Formula  Symmetry  Method  Result  expt.
monoclinic CrW2O6  No. 8  r²SCAN+U  theoretical density 8.63 g cm⁻³  -
orthorhombic KCuHfSe3  No. 63  HSE06 hybrid DFT  calculated E_g^dir 1.16 eV; calculated band gap with SOC 1.06 eV  KCuHfSe3 (P21/m): band gap = 1.3 eV (powder, diffuse reflectance)
tetragonal spinel cadmium manganite  -  a study of an altermagnet's splitting in HSE06 (with r²SCAN+rVV10's k-mesh correction)  HSE06-calculated average altermagnetic (AM) splitting of opposite-spin bands 0.092 eV  -
orthorhombic AgMnTe2  No. 33  r2SCAN meta-GGA  largest atomic magnetic moment 4.15 μB; μ_0M_s 0.38 T; spin polarization ratio at the Fermi energy (absolute value) 100 %; energy by which FM order is favored over the best competing order 74 meV per magnetic atom  -
tetragonal FeP2O6  No. 121  r2SCAN meta-GGA  formation energy -2.1 eV atom⁻¹  -
hexagonal Ti2Al3C4  No. 194  r2SCAN meta-GGA  mean atomic volume 11 Å³/atom  -
monoclinic AgInAl4Se8  No. 5  HSEsol  mean atomic volume 25 Å³/atom  -
CsNaH2  P4/nmm  r²SCAN+rVV10  calculated bandgap 3.2 eV  -
rhombohedral Ba2BiIrO6  No. 148  DFT (PBE)  largest atomic magnetic moment 0.83 μB; μ_0M_s 0.15 T; spin polarization ratio at the Fermi energy (absolute value) 100 %; energy by which FM order is favored over the best competing order 5 meV per magnetic atom  -
monoclinic NaBi2VO6  No. 4  r2SCAN meta-GGA  magnetic moment 0.0 μB/atom  -
monoclinic LiSrFeF6  No. 14  r²SCAN+U  theoretical density 3.73 g cm⁻³; decomposition energy (negative if stable) -3 meV atom⁻¹  -
BaCa2F6  P63/mcm  r2SCAN meta-GGA  magnetic moment 0.0 μB/atom  -
rhombohedral ZnMn3O6  No. 146  r2SCAN meta-GGA  mean atomic volume 10 Å³/atom  -
triclinic PtTcCl6  No. 2  r²SCAN+rVV10  calculated E_g^dir 1.38 eV  -
orthorhombic Dy2SeS2  No. 62  DFT (PBE)  mean atomic volume 27 Å³/atom  -
orthorhombic Mn5CH3  No. 63  DFT (PBEsol)  largest atomic magnetic moment 1.03 μB; μ_0M_s 0.00 T; spin polarization ratio at the Fermi energy (absolute value) 0.0 %; energy by which FM order is favored over the best competing order -13 meV per magnetic atom  -
CsRbCl2  Pmma  r2SCAN meta-GGA  r2SCAN high-frequency relative permittivity 2.68  -
triclinic CrVO3  No. 1  r²SCAN+rVV10  largest atomic magnetic moment 2.32 μB; μ_0M_s 0.24 T; energy by which FM order is favored over the best competing order -53.2 meV per magnetic atom  -
rhombohedral CdFeS2  No. 166  r2SCAN meta-GGA  theoretical density 5.34 g cm⁻³; decomposition energy (negative if stable) 163 meV atom⁻¹; cohesive energy 3.43 eV atom⁻¹  -
orthorhombic Ag5SbSe4  No. 36  HSE06 hybrid DFT  calculated E_g^dir 0.96 eV; calculated band gap with SOC 0.96 eV  -
trigonal Ta3ReRu2  No. 164  DFT (PBE)  magnetic moment 0.0 μB/atom  -
tetragonal Na2CuAlP2  No. 115  r2SCAN meta-GGA  mean atomic volume 18 Å³/atom  -
hexagonal rubidium hexafluorophosphate  No. 186  an optimally tuned hybrid with spin-orbit coupling  calculated bandgap 14.7 eV  -
orthorhombic iridium tetrafluoride  No. 43  r2SCAN meta-GGA  largest atomic magnetic moment 0.45 μB; μ_0M_s 0.18 T; energy by which FM order is favored over the best competing order 2 meV per magnetic atom  -
rhombohedral TlHgSbTe3  No. 166  r²SCAN+rVV10  compression modulus 36 GPa  -
triclinic LiGeSbO4  No. 1  r²SCAN+U  formation energy -1.9 eV atom⁻¹  -
Sc2AgAl3  P-6m2  r2SCAN meta-GGA  magnetic moment 0.0 μB/atom  -
orthorhombic barium bromoiodide  No. 62  r2SCAN meta-GGA  mean atomic volume 38 Å³/atom  -
tetragonal Ni8O9  No. 139  r²SCAN+U  theoretical density 6.41 g cm⁻³; DOS(E_F) 0.31 per eV per atom  -
tetragonal FrIF  No. 139  HSE06 hybrid DFT  calculated bandgap 2.8 eV  -
monoclinic Y4Si2Te9  No. 12  r²SCAN+rVV10  magnetic moment 0.0 μB/atom  -
cubic CrBe3  No. 221  r2SCAN meta-GGA  magnetic moment 0.0 μB/atom  -